Calculated properties

When Cs$_2$Ag$_2$SeTe [P4mm] is calculated with DFT-r2SCAN, the mass density is 5.708 g cm⁻³, the mean nearest-neighbour (NN) spacing is 3.148 Å, the cell length a is 4.886 Å, the lattice parameter c is 8.384 Å and the average Ag-site bond length (4 nearest neighbors) is 2.885 Å. When Mg$_3$HgO$_4$ [P$\bar{6}$m2] is calculated with DFT-HSE06, the mass density is 5.407 g cm⁻³, the mean nearest-neighbour (NN) spacing is 2.061 Å, the cell length a is 3.630 Å, the lattice parameter c is 9.081 Å and the average Hg-site bond length (5 nearest neighbors) is 2.260 Å. We ran DFT-PBEsol on RuAu [P4/nmm] and found that its mass density is 16.23 g cm⁻³, its mean nearest-neighbour (NN) spacing is 2.647 Å, its cell length a is 2.761 Å, its lattice parameter c is 7.998 Å and its average Ru-site bond length (13 nearest neighbors) is 2.793 Å. We ran DFT-r2SCAN on Cs3KAuI2Cl [Pm] and found that its mass density is 3.938 g cm⁻³, its mean nearest-neighbour (NN) spacing is 3.522 Å, its cell length a is 8.943 Å, its unit cell dimension b is 5.145 Å, its lattice parameter c is 8.967 Å and its lattice angle β of the conventional cell is 109.2 deg. We ran DFT-r2SCAN on Ba2H2O2ClBr [P3m1] and found that its mass density is 3.840 g cm⁻³, its mean nearest-neighbour (NN) spacing is 1.912 Å, its cell length a is 4.464 Å, its lattice parameter c is 10.62 Å and its average Ba-site bond length (3 nearest neighbors) is 2.662 Å. We ran DFT-PBEsol on CsKAu$_2$F$_8$ [Imm2] and found that its mass density is 5.554 g cm⁻³, its mean nearest-neighbour (NN) spacing is 2.075 Å, its cell length a is 5.443 Å, its unit cell dimension b is 6.519 Å, its lattice parameter c is 12.10 Å and its average K-site bond length (12 nearest neighbors) is 3.106 Å. When Mn$_2$CoAl [F$\bar{4}$3m] (-0.5% [001] uniaxial strain) is calculated with DFT-r2SCAN, the mass density is 6.315 g cm⁻³, the mean nearest-neighbour (NN) spacing is 2.557 Å, the minimum first-shell coordination distance d$_{min}$ of Al is 2.557 Å, the longest center-to-vertex distance in the Al coordination polyhedron is 2.557 Å and the average transverse strain is 0.224 %. When Ag2CdSiTe4 [I-42m] is calculated with DFT-r2SCAN, the mass density is 5.703 g cm⁻³, the mean nearest-neighbour (NN) spacing is 2.642 Å, the cell length a is 6.309 Å, the lattice parameter c is 12.68 Å and the average Ag-site bond length (4 nearest neighbors) is 2.771 Å. We ran DFT-r2SCAN on CaCN$_2$ (calcium cyanamide) [P6$_3$/mmc] and found that its mass density is 2.295 g cm⁻³, its mean nearest-neighbour (NN) spacing is 1.536 Å, its cell length a is 3.682 Å, its lattice parameter c is 9.871 Å and its average Ca-site bond length (6 nearest neighbors) is 2.461 Å. When CaCN2 (R-3m) is measured, the density is 2.29 g/cm³ (given as specific gravity). When W4PdSi5 [P4/mmm] is calculated with DFT-r2SCAN, the mass density is 11.65 g cm⁻³, the mean nearest-neighbour (NN) spacing is 2.612 Å, the cell length a is 3.091 Å, the lattice parameter c is 14.65 Å and the average W-site bond length (8 nearest neighbors) is 2.617 Å. We ran DFT-r2SCAN on zinc-blende cadmium selenide and found that its mass density is 5.508 g cm⁻³, its mean nearest-neighbour (NN) spacing is 2.656 Å, its cell length a is 6.134 Å and its Se–neighbour distance averaged over the 4 closest atoms is 2.656 Å. When CdSe (F-43m) is measured, the density is 5.674 g/cm³ (sphalerite) and a = 6.05 Å (β (cubic)). We ran DFT-r2SCAN on NbTi3Si2Ge2 [Pmmm] and found that its mass density is 5.843 g cm⁻³, its mean nearest-neighbour (NN) spacing is 2.606 Å, its cell length a is 3.638 Å, its unit cell dimension b is 4.553 Å, its lattice parameter c is 7.514 Å and its average Nb-site bond length (12 nearest neighbors) is 2.838 Å. When SrCaCdAsP [Cmc2$_1$] is calculated with DFT-HSE06, the mass density is 4.449 g cm⁻³, the mean nearest-neighbour (NN) spacing is 2.817 Å, the cell length a is 4.334 Å, the unit cell dimension b is 17.14 Å, the lattice parameter c is 6.954 Å and the P–neighbour distance averaged over the 8 closest atoms is 2.983 Å. When Au$_2$In [Cmc2$_1$] is calculated with DFT-r2SCAN, the mass density is 14.03 g cm⁻³, the mean nearest-neighbour (NN) spacing is 2.800 Å, the cell length a is 3.723 Å, the unit cell dimension b is 9.442 Å, the lattice parameter c is 6.851 Å and the average In-site bond length (11 nearest neighbors) is 3.073 Å. When Ga$_2$CS [I$\bar{4}$2d] ((100) in-plane biaxial strain of -3.6%) is calculated with DFT-r2SCAN, the mass density is 5.039 g cm⁻³ and the lattice strain Δd/d$_0$ of the (100) planes is 3.130 %. We ran DFT-HSE06 on PbZn$_3$TeSe$_2$S [Pm] and found that its mass density is 5.650 g cm⁻³, its mean nearest-neighbour (NN) spacing is 2.496 Å, its cell length a is 6.117 Å, its unit cell dimension b is 4.142 Å, its lattice parameter c is 8.429 Å and its lattice angle β of the conventional cell is 97.25 deg. We ran DFT-r2SCAN on W$_3$N$_2$ [R$\bar{3}$m] and found that its mass density is 17.06 g cm⁻³, its mean nearest-neighbour (NN) spacing is 2.163 Å, its cell length a is 2.839 Å, its lattice parameter c is 24.25 Å and its mean distance between the W site and its first-shell neighbors is 2.181 Å. When VW2 [C2/m] is calculated with DFT-r2SCAN, the mass density is 15.47 g cm⁻³, the mean nearest-neighbour (NN) spacing is 2.674 Å, the cell length a is 9.314 Å, the unit cell dimension b is 4.381 Å, the lattice parameter c is 5.371 Å and the lattice angle β of the conventional cell is 124.9 deg. When Ta2NbWGe2Si6 [I4mm] is calculated with DFT-r2SCAN, the mass density is 8.994 g cm⁻³, the mean nearest-neighbour (NN) spacing is 2.671 Å, the cell length a is 4.644 Å, the lattice parameter c is 16.31 Å, the W–neighbour distance averaged over the 10 closest atoms is 2.698 Å and the Nb–neighbour distance averaged over the 10 closest atoms is 2.696 Å. When AgCuCdPbSe$_4$ [I$\bar{4}$] is calculated with DFT-r2SCAN, the mass density is 6.193 g cm⁻³, the mean nearest-neighbour (NN) spacing is 2.501 Å, the cell length a is 6.067 Å, the lattice parameter c is 11.76 Å and the average Pb-site bond length (4 nearest neighbors) is 2.716 Å. When In5Ga2As3Bi4 [R3m] is calculated with DFT-r2SCAN, the mass density is 6.512 g cm⁻³, the mean nearest-neighbour (NN) spacing is 2.699 Å, the cell length a is 4.494 Å, the lattice parameter c is 77.59 Å and the average Bi-site bond length (4 nearest neighbors) is 2.833 Å. When Ag$_4$S$_3$ [I4$_1$/amd] is calculated with DFT-r2SCAN, the mass density is 5.160 g cm⁻³, the mean nearest-neighbour (NN) spacing is 2.389 Å, the cell length a is 7.267 Å, the lattice parameter c is 12.86 Å and the average S-site bond length (4 nearest neighbors) is 2.427 Å. We ran DFT-PBEsol on Cd$_2$Sb$_2$O$_7$ (cadmium pyroantimonate) [C2/m] and found that its mass density is 5.609 g cm⁻³, its mean nearest-neighbour (NN) spacing is 1.962 Å, its cell length a is 6.618 Å, its unit cell dimension b is 9.725 Å, its lattice parameter c is 5.391 Å and its lattice angle β of the conventional cell is 97.98 deg. When B19 VPt is calculated with DFT-r2SCAN, the mass density is 14.58 g cm⁻³, the mean nearest-neighbour (NN) spacing is 2.664 Å, the cell length a is 4.378 Å, the unit cell dimension b is 2.681 Å, the lattice parameter c is 4.776 Å and the average V-site bond length (12 nearest neighbors) is 2.702 Å. In experiments on it, a = 4.413, b = 2.693, c = 4.767 Å (X-ray powder diffraction, on the paper's own axes).